{"compound": "Br2 Ce1 Cs2 I4", "space_group": "C2/m", "method": "r2SCAN+rVV10", "formation enthalpy [eV/atom]": -1.7}
{"compound": "Ba2 Cu2 La1 O8 Ta1", "space_group": "P4/mmm", "method": "r²SCAN", "formation enthalpy [eV/atom]": -2.7}
{"compound": "YBi2Cu2O4Se2", "space_group": "I4/mmm", "method": "r2SCAN+rVV10", "formation enthalpy [eV/atom]": -1.6}
{"compound": "Nd4O4Se3", "space_group": "Amm2", "method": "r²SCAN", "formation enthalpy [eV/atom]": -3.0}
{"compound": "Mo1 Se8 W3", "space_group": "P-6m2", "method": "r2SCAN+rVV10", "formation enthalpy [eV/atom]": -0.6}
{"compound": "IrGe", "space_group": "Pnma", "method": "r²SCAN", "formation enthalpy [eV/atom]": -0.3, "measured": "formation enthalpy = -66.21 kJ/mol (direct synthesis calorimetry)"}
{"compound": "Cs2 Li1 O4 P1", "space_group": "Cmc2_1", "method": "r²SCAN", "formation enthalpy [eV/atom]": -2.4}
{"compound": "Au2 Nb1", "space_group": "P6/mmm", "method": "r²SCAN", "formation enthalpy [eV/atom]": -0.2}
{"compound": "Mn2 P1 S6", "space_group": "P-31m", "method": "r2SCAN+rVV10", "formation enthalpy [eV/atom]": -0.6}
{"compound": "Gd1 Mo1 O5", "space_group": "P2_1/c", "method": "r²SCAN", "formation enthalpy [eV/atom]": -2.6}
{"compound": "Be1 Te2 Zn1", "space_group": "P-4m2", "method": "r2SCAN+rVV10", "formation enthalpy [eV/atom]": -0.5}
{"compound": "Mo1 Te6 W2", "space_group": "P3m1", "method": "r2SCAN+rVV10", "formation enthalpy [eV/atom]": -0.1}
{"compound": "Cu1 Ga1 Se1 Te1", "space_group": "Cc", "method": "r2SCAN+rVV10", "formation enthalpy [eV/atom]": -0.4}
{"compound": "MnSO4·5H2O", "space_group": "P-1", "method": "r2SCAN+U+rVV10", "formation enthalpy [eV/atom]": -1.3, "measured": "formation enthalpy = -2553 kJ/mol for MnSO4(H2O)5, or -1.26 eV/atom (298 K)"}
{"compound": "K4 O12 Sr1 U3", "space_group": "Im-3m", "method": "r²SCAN", "formation enthalpy [eV/atom]": -3.0}
{"compound": "Ag1 B1 Se2", "space_group": "P-1", "method": "r2SCAN+rVV10", "formation enthalpy [eV/atom]": -0.1}
{"compound": "AGSe", "space_group": "P-4m2", "method": "r2SCAN+rVV10", "formation enthalpy [eV/atom]": -0.5, "measured": "AgGaSe2 (I-42d): formation enthalpy = -239.4 kJ/mol (298 K, EMF)"}
{"compound": "Ba2 S1 Se1", "space_group": "R-3m", "method": "r2SCAN+rVV10", "formation enthalpy [eV/atom]": -2.4}
{"compound": "Ga3 O7 V1", "space_group": "R3m", "method": "r²SCAN", "formation enthalpy [eV/atom]": -2.2}
{"compound": "copper gallium telluride", "space_group": "R3m", "method": "r2SCAN+rVV10", "formation enthalpy [eV/atom]": -0.3, "measured": "CuGaTe2 (I-42d): formation enthalpy = -168.2 kJ/mol"}
{"compound": "MgZn2P2", "space_group": "P-3m1", "method": "r²SCAN", "formation enthalpy [eV/atom]": -0.5}
{"compound": "Ca2 In2 O5", "space_group": "Pnma", "method": "r²SCAN", "formation enthalpy [eV/atom]": -2.4}
{"compound": "Au3 Cs1 S2", "space_group": "P-3m1", "method": "r2SCAN+rVV10", "formation enthalpy [eV/atom]": -0.5}
{"compound": "CaFe2Sb2(PO4)6", "space_group": "R-3", "method": "r2SCAN+U", "formation enthalpy [eV/atom]": -2.3}
{"compound": "Ag3 Cr1 F1 O4", "space_group": "P-43m", "method": "r²SCAN", "formation enthalpy [eV/atom]": -1.2}
{"compound": "K3 O8 V2 Y1", "space_group": "P-3m1", "method": "r²SCAN", "formation enthalpy [eV/atom]": -2.8}
{"compound": "Li1 O5 V2", "space_group": "Cmc2_1", "method": "r2SCAN+U", "formation enthalpy [eV/atom]": -2.4}
{"compound": "Cr1 Mg1 O4 V1", "space_group": "Imma", "method": "r2SCAN+U", "formation enthalpy [eV/atom]": -2.7}
{"compound": "Cu1 O5 Ti1 Zr1", "space_group": "P2_12_12_1", "method": "r²SCAN", "formation enthalpy [eV/atom]": -2.8}
{"compound": "Nd2Cu(SO4)2(TeO3)2", "space_group": "P-1", "method": "r²SCAN", "formation enthalpy [eV/atom]": -2.0}
{"compound": "beryllium metaphosphate", "space_group": "C222_1", "method": "r²SCAN", "formation enthalpy [eV/atom]": -2.5}
{"compound": "sodium thiosulphate", "space_group": "P2_1/c", "method": "r²SCAN", "formation enthalpy [eV/atom]": -1.6, "measured": "formation enthalpy = -1117 kJ/mol (monoclinic, 298 K)"}